DFT results

- As1 O8 Sc2 V1 in No. 82, +2% uniaxial strain along [001]: TASK (remark: doubtful: the differences between the cells may be largely numerical noise or rounding) hole effective mass (harmonic mean over directions) 2.260 m₀
- La1 Pt1 in No. 194: PBEsol+SOC average DOS within approximately ±0.2 eV of the Fermi level 0.518 states/eV per atom, Fermi velocity averaged over the Fermi surface 5.173 10⁵ m/s
- C₆H₁₈Cr₂N₁₂ in No. 148, at 1 GPa: HSE06 electron effective mass 2.69 m₀
- In7 Pb5 in No. 25, +1.5% biaxial strain in the (001) plane: HISS V/N 29 Å^3/atom
- C₂₈H₃₀O₂S₂ in No. 2: r2SCAN+D3(BJ) cell parameter a 4.984 angstrom, cell length b 7.755 angstrom, lattice parameter c 15.22 angstrom, ρ 1.340 g/cm3, average nearest-neighbor distance ⟨dNN⟩ 1.167 angstrom, minimum distance from C to its nearest neighbors 1.082 angstrom [experiment: a = 5.118, b = 7.873, c = 15.815 Å (single crystal, 293 K, single-crystal X-ray diffraction, on the paper's own axes)]
- Pd1 Ru6 Sn4 in No. 156, at 3 GPa: PBEsol cell parameter a 4.372 angstrom, lattice parameter c 10.80 angstrom, ρ 11.03 g/cm3, average nearest-neighbor distance ⟨dNN⟩ 2.601 angstrom, minimum distance from Sn to its nearest neighbors 2.540 angstrom, maximum first-shell bond length around tin 3.003 angstrom
- Ag1 In2 Na1 Se4 in No. 39: MS0 (remark: doubtful: it includes the strain energy of another functional's geometry) energy per atom referenced to the I-4 atomic arrangement 41.43 meV atom⁻¹
- Co1 Mn3 Sn2 V2 in No. 160: HSE06 V/N 13 Å^3/atom